Simulation summary

Pb3O4 (P42/mbc), +2% biaxial strain in the (100) plane by r2SCAN → lattice parameter c 6.779 angstrom, ρ 8.605 g cm⁻³, average nearest-neighbor distance 2.199 angstrom, shortest bond length from Pb to its first coordination sphere 2.151 angstrom, maximum distance from Pb to its first-shell neighbors 2.346 angstrom, out-of-plane strain normal to (100) -3.434 %; vs experimental value: unstrained Pb3O4 (minium, P42/mbc): density 9100 kg/m³; unstrained Pb3O4 (tetragonal, P42/mbc): a = 8.806, c = 6.564 Å
TiWS2Se2 (P-3m1), on the lattice of NbWS2Se2 by r2SCAN+D3(BJ) → density of electronic states g(E) within roughly 0.4 eV on either side of the Fermi level 0.248 states/eV per atom, Hill shear modulus 29.71 GPa, Young's modulus E in the Hill approximation 74.43 GPa, C11 181.2 GPa, C12 54.17 GPa, C13 8.29 GPa
VNiGe (P-6m2), applied [0001]–[1-100] shear of +1.5% by PBEsol → density of electronic states g(E) within roughly 0.2 eV on either side of the Fermi level 1.067 states/eV per atom, avg. Fermi velocity vF 1.826 10⁵ m/s, elastic strain energy 0.732 meV per atom, shear stress 1.246 GPa
Ba4Au2BiP (Pmmm) by PBEsol → ΔEf -0.87 eV atom⁻¹
GdScCu4 (Pmma) by PBEsol → magnetic moment per atom 1.19 μB/atom
InSnO3 (P-31m), -1.6% biaxial strain in the (0001) plane by PBEsol → median photon energy hν for optical transitions 5.729 eV, elastic strain energy 4.973 meV per atom, ⟨σ∥⟩ (tension positive) -2.835 GPa
CaAuAs (I4_1md) by PET-OMAD-S (machine-learned potential) → lowest optical-branch frequency at the BZ center (negative for an imaginary mode) 46.06 cm⁻¹
MoRu2 (C2/m), uniaxial strain ∥ [100]: +3% by WC → density of electronic states g(E) within roughly 0.2 eV on either side of the Fermi level 0.850 states/eV per atom
Rb3CrO8 (I-42m) by PBEsol → cell volume per atom 15.6 A^3/atom
PuNi3-type YNi3 by r2SCAN → magnetic moment per atom 0.16 μB/atom; vs experimental value: saturation moment per atom 0.03 μB (magnetic measurement)
Mo2Re2SSe7 (Cm), uniaxial strain ∥ [001]: -0.8% by r2SCAN+D3(BJ) → unit cell dimension a 26.59 angstrom, lattice parameter b 3.226 angstrom, lattice parameter c 5.731 angstrom, ρ 7.951 g cm⁻³, average nearest-neighbor distance 2.479 angstrom, shortest bond length from S to its first coordination sphere 2.345 angstrom
gray As (R-3m), at 2 GPa by HSE06+D3(BJ) → cell volume per atom 19.5 A^3/atom; vs experimental value: As (R-3m) at ambient pressure: volume 21.52 Å³/atom (299 K, diffraction)
Rb2CdSnTe4 (I-42m) by PET-OMAD-S (machine-learned potential) → cell volume per atom 35.2 A^3/atom
BaPdSn2 (Pnma) by PBEsol → ΔEf -0.64 eV atom⁻¹
Cd3Be2STe4 (Cm) by r2SCAN → ΘD (elastic) 221.7 K
Ti2V3Cu (R-3m) by RPA@r2SCAN → ΔEf 0.04 eV atom⁻¹
C20H20F6O4PS12 (P-1) by r2SCAN+D3(BJ) → lowest optical-branch frequency at the BZ center (negative for an imaginary mode) 36.29 cm⁻¹
Ba2HgMoO6 (I4/m) by CHGNet 0.3.0+D3(BJ) (machine-learned potential) → lowest optical-branch frequency at the BZ center (negative for an imaginary mode) -50.32 cm⁻¹
NbPt3S3Se5 (P3m1) by HSE06+D3(BJ) → density of electronic states g(E) within roughly 0.4 eV on either side of the Fermi level 0.228 states/eV per atom
In8P4As3Sb (P3m1) by SCAN → calculated bandgap energy 0.00 eV
MnAu2Sn (Fm-3m), uniaxial strain ∥ [111]: -1.5% by PBEsol+DMFT → long-time d-shell moment in the paramagnet (maximum over sites) 3.787 Bohr magnetons, maximum instantaneous local moment of a d shell 3.871 Bohr magnetons
MoCo3 (I4/mmm) by r2SCAN (remark: doubtful: it includes the strain energy of another functional's geometry) → ΔEf 0.15 eV atom⁻¹; vs experimental value: MoCo3 (P63/mmc): formation enthalpy -21.2 kJ/mol, or -0.05493 eV/atom (298 K, solid-electrolyte emf data)
ScIn2Al2N5 (R3m), R3m order with 30% unlike pairs by PBEsol → ΔEf -0.85 eV atom⁻¹
BaLaMn2S5 (P4/mmm) by MACE-MPA-0 (machine-learned potential) (remark: without LO-TO splitting) → highest Γ-point phonon frequency 311 cm⁻¹